First-principles data

crystal, symmetry, system, measured, theory, remark, result
BAl3Sb2As2, Amm2, -, -, DFT (r2SCAN), -, heat of formation -0.12 eV per atom
trigonal BaGa3Au2, P-3m1, -, -, DFT-PBEsol, -, average volume per atom 22.0 Å^3/atom
Ba2YNbO6 (BYNO), -, "thin film exposing the (110) face, approximately 9 Å thick, with Se on the outermost O sites", -, hybrid DFT (HSE06), doubtful: this k-mesh is coarse for a metal, E_vac − E_F 4.10 eV
rhombohedral InAlSb2, R3m, "neutral antisite Sb on the Al sublattice, vs. pure elements, 28 atoms/cell", -, r²SCAN+rVV10, doubtful: it includes the strain energy of another functional's geometry, E_f 1.64 eV
TiVO4, Cmmm, "(010) surface, 9.8 Å film", -, AM05, -, net spin moment 0.17 μB per atom
(111)-oriented fcc elemental silver surface, -, 7.2 Å thick film, Ag (Fm-3m): mean surface energy 1.1 J/m², MEAM (force field), -, surface formation energy 0.83 J/m2
TiTaSi4, P21/m, "(010) surface, 7.2 Å film", -, PET-MAD-S 1.6 (machine-learned potential), -, surface formation energy 1.77 J/m2
(110)-oriented double perovskite Cs2AgInF6 surface, -, 6.4 Å thick film, -, HSE06@PBE, -, theoretical min. direct gap 4.468 eV
HfTiN2, P4/mmm, "P substituting for N (next to 2 Hf and 4 Ti), 12.5% P", -, DFT-PBEsol, -, lattice parameter a 3.144 Å; cell parameter along the c axis 4.530 Å; mean dopant–neighbour distance over the 6 closest atoms 2.410 Å; volume change per atom 6.969 %
cubic AlB3P4, P-43m, -, -, LAK, -, average volume per atom 14.0 Å^3/atom
(110)-oriented tetragonal TiMoN surface, I4_1md, 4.4 Å thick film, -, DFT-PBEsol, -, average nearest-neighbor distance 1.949 Å; film thickness t from the outermost nuclear positions 2.961 Å; shortest interatomic distance d_min 1.874 Å
monoclinic AlGa5As6, Cm, -, -, PET-OMat-S (machine-learned potential), -, G_VRH 38.99 GPa; E_VRH 96.28 GPa; Poisson's ratio ν_H in the Hill approximation 0.235; Vickers hardness H_V from an empirical formula 5.887 GPa; longitudinal sound speed in the polycrystalline material 4.840 km/s; polycrystalline transverse sound velocity 2.849 km/s
cubic SnPb3Se4, Pm-3m, "neutral antisite Sn on the Se sublattice (next to 4 Pb and 2 Sn), vs. pure elements, 32 atoms/cell", -, RPBE, -, E_f 2.56 eV
orthorhombic tridymite (silicon dioxide), C222_1, "(110) slab, 4.4 Å thick film", "bulk SiO2 (hexagonal, P3121): band gap 8.9 eV (direct)", PBE+D3(BJ), -, theoretical energy gap 5.34 eV
rhombohedral Na3SbSeS3, R3m, "substitutional Sn on the Sb site, 1 in every 4 substituted", -, DFT-PBE, -, ΔE_sub 0.34 eV
TiGeO4, Pmn21, "(100) surface, 8.7 Å film", -, LDA+U, doubtful: it includes the strain energy of another functional's geometry, surface formation energy 2.11 J/m2
(001)-oriented monoclinic RuCoSi2 surface, P2_1, 9.1 Å thick film, -, DFT (r2SCAN), doubtful: it includes the strain energy of another functional's geometry, surface formation energy 2.17 J/m2
Mg3Ag, Immm, -, -, EAM (force field), doubtful: it relaxed to a cell whose proportions differ from the given one's by over 8%, average volume per atom 21.2 Å^3/atom
(111)-oriented alpha-iron surface, -, 10.5 Å thick film, Fe (Im-3m): mean surface energy 2.1 J/m² (generally measured just below the melting point), DFT-PBEsol, -, surface formation energy 3.19 J/m2
ScInN2, R-3m, -, -, DFT-PBEsol, -, heat of formation -0.94 eV per atom
rhombohedral Li (lithium metal), R-3m, "neutral lattice vacancy, +2% biaxial strain in the (111) plane, 36-atom supercell", -, DFT-PBEsol, -, N(E) within ~0.4 eV of E_F 0.470 states/eV per atom
(11-20)-oriented rhombohedral Cd2SSe surface, R3m, 6.3 Å thick film, -, DFT-PBEsol, -, surface formation energy 0.40 J/m2
trigonal B6P5N, P31m, -, -, DFT-PBEsol, -, compression modulus 190 GPa
cubic Si4GeC3, P-43m, "substitutional N on the C site, 16.7% N substitution", -, PBE+D3, -, N(E) within ~0.4 eV of E_F 0.075 states/eV per atom
(010)-oriented orthorhombic W3Mo2 surface, Fmmm, 4.5 Å thick film, -, DFT-PBEsol, -, average nearest-neighbor distance 2.573 Å; film thickness t from the outermost nuclear positions 2.139 Å; shortest interatomic distance d_min 2.509 Å
tetragonal Ba2SeS, P4/mmm, -, -, PET-OMat-S (machine-learned potential), -, average volume per atom 35.6 Å^3/atom
GeSiN2O, P21, "(100) surface, 9.7 Å film", -, DFT-PBE, -, IP 6.73 eV
Al2CoCu, P4/mmm, "(110) surface, 8.0 Å film", -, DFT (LDA), doubtful: it includes the strain energy of another functional's geometry, surface formation energy 1.91 J/m2
monoclinic Al6Ga2PAs7, Cm, -, -, revPBE, -, "E_mix (ref. Ga8PAs7 and Al8PAs7, both Cm) 4.169 meV per atom"
alpha-iron(II) sulfate, -, -, "formation enthalpy -932 kJ/mol (powder, 298.15 K, enthalpy of solution)", DFT-PBE, -, heat of formation -1.23 eV per atom
C15 HfMo2, -, "substitutional Zr on the Hf site, 1 in every 8 substituted", -, DFT-PBEsol, -, N(E) within ~0.4 eV of E_F 0.576 states/eV per atom
(11-20)-oriented hexagonal indium(III) nitride surface, -, 3.6 Å thick film, "bulk InN (wurtzite, P63mc): band gap 0.7 eV (298 K, approximate)", HSEsol, -, theoretical min. direct gap 2.116 eV